Computed values

| Formula | Space group | System | Functional | Remark | Result | measured |
|---|---|---|---|---|---|---|
| Hg4SiS6 | Cc | - | a calculation of effective masses (r²SCAN on HSE06's structure, without spin-orbit coupling) | - | hole mass in the lightest direction 1.43 mₑ; hole mass in the heaviest direction 4.47 mₑ; holes' distance to the next band at their edge 0.03 eV; electrons' least distance to the next band, among the states near their edge 1.36 eV; holes' least distance to the next band, among the states near their edge 0.00 eV; distance from the electrons' edge to the other spin's 0.00 eV | - |
| BaLaIn2 | Imm2 | - | r2SCAN | - | volume 33.5 Å³ per atom | - |
| KSm(CO3)2 | R-3 | - | r2SCAN | - | density 3.51 g/cm³; energy above competing phases 41 meV/atom | - |
| GeF2 | P2_12_12_1 | - | rev-vdW-DF2 | - | volume 16.2 Å³ per atom | volume 16.73 Å³/atom (diffraction) |
| Rb2PbO3 | Cmc21 | - | a calculation of effective masses (r²SCAN on HSE06's structure, without spin-orbit coupling) | or more | hole mass in the heaviest direction 50 mₑ | - |
| Ag2In2SiSe6 | Cc | - | r²SCAN+rVV10 | - | calculated Kane energy of the transition across the least direct gap 0.08 eV | - |
| Zr3In4 | P4/mbm | - | r2SCAN | - | density 7.31 g/cm³; energy above competing phases 183 meV/atom; cohesive energy 4.05 eV/atom; states at Fermi level 0.79 per eV per atom | - |
| Bi2Pt2O7 | Fd-3m | - | PBEsol | - | volume 12.8 Å³ per atom | volume 12.68 Å³/atom (diffraction) |
| CsTaF6 | R-3 | - | r²SCAN+rVV10 | - | density 5.18 g/cm³; energy above competing phases -62 meV/atom; cohesive energy 5.37 eV/atom | - |
| NaCaNbS4 | Pnma | - | a learned potential, on a structure that the potential relaxed and DFT didn't | - | volume by a learned potential, on a structure that it relaxed and DFT didn't 25.85 Å³ per atom; formation energy by a learned potential, on a structure that it relaxed and DFT didn't -1.459 eV per atom; energy above rivals by a learned potential, on a structure that it relaxed and DFT didn't 89 meV per atom | - |
| CsAsTeO6 | P312 | - | r2SCAN | - | volume 16.8 Å³ per atom | - |
| InZrN2 | R-3m | - | PBE | - | density 7.07 g/cm³; energy above competing phases 372 meV/atom; cohesive energy 5.29 eV/atom; states at Fermi level 0.43 per eV per atom | - |
| ZrTcSi | P-62m | - | PBEsol | - | rise of pressure for each kelvin at fixed volume and 300 K by PBEsol 3.80 MPa/K | - |
| Ca2HgAl | P4/mmm | - | r2SCAN | - | calculated band gap 0.00 eV | - |
| Zr2NH2 | P-3m1 | - | phonons alone in PBEsol, at 300 K | - | mean free path of electrons at 300 K 6.6 nm | - |
| CaY2C6 | I4/mmm | wavelength: 532, thickness: 10 | PBEsol, for the best-conducting or the mean polarisation | - | energy of the lowest plasmon for the best-conducting or the mean polarisation 2.38 eV | - |
| BePdS2 | P-4m2 | - | Boltzmann equation in r²SCAN | - | mean lattice thermal conductivity in r2SCAN at 300 K 34.5 W/(m K) | - |
| NaVMoO6 | Pc | - | r2SCAN | - | calculated band gap 2.28 eV | - |
| LaSn | Cmcm | - | r2SCAN | - | volume 32.3 Å³ per atom | - |
| CsPdH4 | P4/mmm | - | r²SCAN+rVV10 | - | volume 12.8 Å³ per atom | - |
| Li2O | Fm-3m | - | r2SCAN | - | holes' distance to the next band at their edge 0.00 eV; holes' least distance to the next band, among the states near their edge 0.00 eV; distance from the electrons' edge to the other spin's 0.00 eV; distance from the holes' edge to the other spin's 0.00 eV; mean mass of the heavier carrier 2.18 mₑ; ratio of the heavier carrier's mean mass to the lighter one's 4.18 | - |
| SrCuAl2Si | I4mm | - | r2SCAN | - | net moment 0.00 μB per atom | - |
| LiRaF3 | Pm-3m | - | r²SCAN, of the electrons alone, at long wavelengths | - | birefringence 0.000; refractive index 1.601 | - |
| Cs2MnGeCl6 | Amm2 | - | HSE06+D3 | - | largest atomic moment 4.45 μB; magnetisation 0.00 T; lead of parallel spins over the best other order -26 meV per magnetic atom | - |